First-principles data

Cs2Co4Se3S in No. 38 by PBEsol => net magnetic moment 0.34 μB/atom
Ga2AlN2As in No. 156 by LDA => density of states within about 0.2 eV of the Fermi level 0.185 states/eV per atom
perovskite LaLuO3, +1% strain applied along the [100] axis by PET-OMat-S (machine-learned potential) => volume 14.7 Å³/atom
Li6TePo2 in No. 71 by r²SCAN+D3(BJ)-ATM => mean electronic relative permittivity 5.025, long-wavelength refractive index (mean over directions) 2.242
CdHgSeTe in No. 160 by PBEsol => volume 31.4 Å³/atom
KRbH2F4 in No. 97, under 4 GPa by r2SCAN => change in volume -9.810 %
B2AsSb in No. 160, at the lattice parameters of B2PSb by MACE-MPA-0 (machine-learned potential) (remark: without LO-TO splitting) => highest zone-center phonon frequency 619 cm-1
Zr2VW in No. 166 by r2SCAN => bulk modulus 138 GPa
SiC3O8 in No. 5 by PBEsol => elastic Debye temperature 715.8 K
Ti2Ge3C5 in No. 156 by PET-MAD-S 1.6 (machine-learned potential) => volume 12.4 Å³/atom
Al4SiC4 in No. 186, +0.75% strain applied along the [11-20] axis by LDA => calculated band gap 1.08 eV; vs experiment: unstrained Al4SiC4 (hexagonal, P63mc): band gap 2.4 eV (single crystal, UV-Vis-NIR transmittance)
H3SBr in R3m, +3% uniaxial strain along [1-100] by rVV10 => volume 15.3 Å³/atom
Ti2TaGe3 in No. 10 by MACE-MPA-0 (machine-learned potential) => volume 16.2 Å³/atom
TiAg3 in No. 194, (0001) in-plane biaxial strain of -1% by EAM (force field) => volume 17.2 Å³/atom
InAlAsSb in No. 17 by LDA => formation energy -0.22 eV/atom
Ba3SrH4N4 in Imm2 by r2SCAN => formation energy -0.75 eV/atom
AuCu3 in No. 25 by r2SCAN => density of states within about 0.2 eV of the Fermi level 0.294 states/eV per atom, mean Fermi velocity 8.958 10⁵ m/s
HRhTe2 in No. 31 by rVV10 => density of states within about 0.2 eV of the Fermi level 0.346 states/eV per atom, shear modulus (Hill average) 17.93 GPa, Young's modulus (Hill average) 44.84 GPa, Poisson's ratio (Hill average) 0.251
PtAuAl4 in P4/mmm by HSE06 (remark: doubtful) => density of states within about 0.4 eV of the Fermi level 0.335 states/eV per atom
Y2GaAlN4 in I-4 by PET-OMat-S (machine-learned potential) => volume 13.3 Å³/atom
Sr2HfAlO6 in No. 225 by PBEsol => lowest optical phonon at the zone centre (negative if imaginary) 58.14 cm⁻¹, electron-phonon coupling constant λ 0.149, electrons' mean free path at 300 K 6.785 nm
Sr2MgCu in Cmmm by r2SCAN => density of states within about 0.4 eV of the Fermi level 0.810 states/eV per atom, highest zone-centre vibration of the computed cell 169.2 cm⁻¹
TaW2B6 in No. 166, -0.5% strain applied along the [11-20] axis by r2SCAN => lattice constant a 5.290 Å, lattice constant c 9.923 Å, density 12.74 g/cm³, mean distance to the nearest neighbour 1.940 Å, shortest distance from W to its first shell of neighbours 2.325 Å, longest distance from W to its first shell of neighbours 2.503 Å
TaNbPd2 in P4mm by r²SCAN+SOC => volume 16.5 Å³/atom